Computed values

Within GGA-PBEsol, MgZnSe2 (No. 160) is found to have a static dielectric constant of 9.
Within GGA-PBE, ZrHf2C3 (P-3m1) is found to have a calculated band gap of 0.0 eV.
Within PET-MAD-S 1.6 (machine-learned potential), KMgAs (No. 129) is found to have a mean lattice thermal conductivity at 300 K of 4.157 W/(m K), a lattice thermal conductivity across the c axis at 300 K of 5.392 W/(m K), a lattice thermal conductivity along the c axis at 300 K of 1.686 W/(m K) and a mean lattice thermal conductivity at 300 K with a single isotope of each element of 4.231 W/(m K).
C15 CaPt2 was studied in GGA-PBE, where its density of states within about 0.2 eV of the Fermi level equals 0.688 states/eV per atom.
antifluorite Na2O was studied in r2SCAN+rVV10, where its volume equals 14 Å³ per atom. In the lab, it shows a volume of 14.25 Å³/atom (diffraction).
MnP-type IrSi (Pnma) was studied in optB86b-vdW, where its density of states within about 0.2 eV of the Fermi level equals 0.364 states/eV per atom.
Within PET-OMAD-S (machine-learned potential), chalcopyrite CuGaTe2 is found to have a shear modulus (Hill average) of 22.38 GPa, a Young's modulus (Hill average) of 58.89 GPa, an elastic constant C11 of 71.30 GPa, an elastic constant C12 of 44.42 GPa, an elastic constant C13 of 44.01 GPa and an elastic constant C33 of 71.27 GPa. In experiments on it, the Young's modulus is 60.4 GPa (chalcopyrite, ultrasound).
In (I4/mmm) was studied in r²SCAN, where its density of states within about 0.2 eV of the Fermi level equals 0.424 states/eV per atom, its mean Fermi velocity equals 15.78 10⁵ m/s, its Drude plasma energy (mean over directions) equals 10.87 eV, its Drude plasma energy (in the basal plane) equals 11.09 eV, its Drude plasma energy (along c) equals 10.42 eV and its resistivity times mean free path, ρλ (mean over directions) equals 7.049 10⁻¹⁶ Ω m². In the lab, it shows a plasma energy of 10.9 eV (unrestricted Drude plus two-Lorentz fit).
ε-HfH2 (No. 139) was studied in PET-OMat-S (machine-learned potential), where its volume equals 9 Å³ per atom. When HfH2 (I4/mmm) is measured, the volume is 8.77 Å³/atom (diffraction).
HfZrN2 (No. 187) was studied in r²SCAN, where its resistivity at 300 K equals 20 μΩ cm.
Within PBE+D3(BJ), MgHgS2 (No. 115) (-3% [001] uniaxial strain) is found to have a mean electron effective mass of 0.15 electron masses.
CaAl2Si2-type BaCd2As2 (No. 164) was studied in PET-MAD-S 1.6 (machine-learned potential), where its volume equals 28 Å³ per atom.
Na3LiBr4 (No. 221) was studied in SCAN (remark: doubtful: it includes the strain energy of another functional's geometry), where its formation energy equals -1.9 eV per atom.
Within r²SCAN, rock-salt ScSe (No. 225) is found to have a density of states within about 0.2 eV of the Fermi level of 0.602 states/eV per atom, a mean Fermi velocity of 6.647 10⁵ m/s, a Drude plasma energy (mean over directions) of 6.017 eV and a resistivity times mean free path, ρλ (mean over directions) of 9.502 10⁻¹⁶ Ω m².
Within rev-vdW-DF2, rock-salt YSe (No. 225) is found to have a volume of 24 Å³ per atom. In experiments on it, the volume is 23.19 Å³/atom (diffraction).
Within GGA-PBEsol, Ga2Se3 (No. 167) is found to have a volume of 21 Å³ per atom. As measured, Ga2Se3 (Cc) has a volume of 24.56 Å³/atom (diffraction).
Within GGA-PBEsol, HgAl2S4 (I-4) is found to have a shear modulus (Hill average) of 22.49 GPa, a Young's modulus (Hill average) of 57.01 GPa, an elastic constant C11 of 58.92 GPa, an elastic constant C12 of 27.44 GPa, an elastic constant C13 of 34.03 GPa and an elastic constant C33 of 59.69 GPa.
Within GGA-PBEsol, CaCN2 (No. 166) is found to have a calculated smallest direct gap of 4.273 eV.
ZrWAl6 (No. 123) was studied in r²SCAN, where its elastic constant C33 equals 272.2 GPa, its elastic constant C44 equals 110.2 GPa, its Poisson's ratio (Hill average) equals 0.194, its longitudinal speed of sound in a polycrystal equals 6.849 km/s, its transverse speed of sound in a polycrystal equals 4.219 km/s and its elastic Debye temperature equals 549.9 K.
Within GGA-PBEsol, SrMg2Sb2 (No. 164) is found to have a lowest optical phonon at the zone centre (negative if imaginary) of 74.51 cm⁻¹, a mean lattice thermal conductivity at 300 K of 6.378 W/(m K), a lattice thermal conductivity across the c axis at 300 K of 6.492 W/(m K), a lattice thermal conductivity along the c axis at 300 K of 6.149 W/(m K) and a mean lattice thermal conductivity at 300 K with a single isotope of each element of 6.478 W/(m K).
Within GGA-PBEsol, LiBaAs (P-6m2) is found to have a lattice constant a of 4.481 Å, a lattice constant c of 4.516 Å, a density of 4.635 g/cm³ and a mean distance to the nearest neighbour of 2.869 Å.
NiCuAl2 (P4/mmm) was studied in r²SCAN, where its bulk modulus equals 156 GPa.
Within BLYP, Nb2CP (No. 194) is found to have a calculated band gap of 0.0 eV.
Within PBEsol+D3(BJ), Rb (No. 229) is found to have a calculated band gap of 0.0 eV. Experiment gives Rb (Im-3m) a band gap of 0 eV (a metal, no gap).
Co3OsAl4 (Im-3m) was studied in DFT-LDA, where its density of states within about 0.4 eV of the Fermi level equals 0.436 states/eV per atom, its shear modulus (Hill average) equals 137.6 GPa, its Young's modulus (Hill average) equals 341.9 GPa, its highest zone-centre vibration of the computed cell equals 438.5 cm⁻¹, its energy of mixing from OsAl and CoAl in the Pm-3m structure equals 6.035 meV/atom and its Poisson's ratio (Hill average) equals 0.242.
GeSiC2 (P-6m2) (-1% uniaxial strain along [1-100]) was studied in PBE+D3(BJ), where its mean electron effective mass equals 0.40 electron masses.
Within PET-OMAD-S (machine-learned potential), Mo (shear strain of +4.5% between the [110] and [001] directions) is found to have an energy relative to the unstrained cell of 7.500 meV/atom and a shear stress of 3.503 GPa.
RuPtAgAl (No. 216) was studied in GGA-PBEsol, where its lattice constant a equals 6.158 Å, its density equals 12.26 g/cm³ and its mean distance to the nearest neighbour equals 2.667 Å.
Within SCAN, MoTaCN (P4/mmm) is found to have a density of states within about 0.2 eV of the Fermi level of 0.579 states/eV per atom and a mean Fermi velocity of 5.790 10⁵ m/s.
Within GGA-PBEsol, InScN2 (No. 115) (same cell size and shape as InGaN2) is found to have a mean distance to the nearest neighbour of 2.036 Å and a mean distance from the Sc site to its 4 nearest neighbours of 2.019 Å.
Within PET-MAD-S 1.6 (machine-learned potential), Li8PbO6 (No. 148) is found to have a volume of 9 Å³ per atom. Measurements on Li8PbO6 (R-3) find a volume of 9.24 Å³/atom (diffraction).
L11 PtCu (R-3m) (+3% biaxial strain in the (0001) plane, other dimensions held) was studied in MEAM (force field), where its lowest optical phonon at the zone centre (negative if imaginary) equals 93.22 cm⁻¹.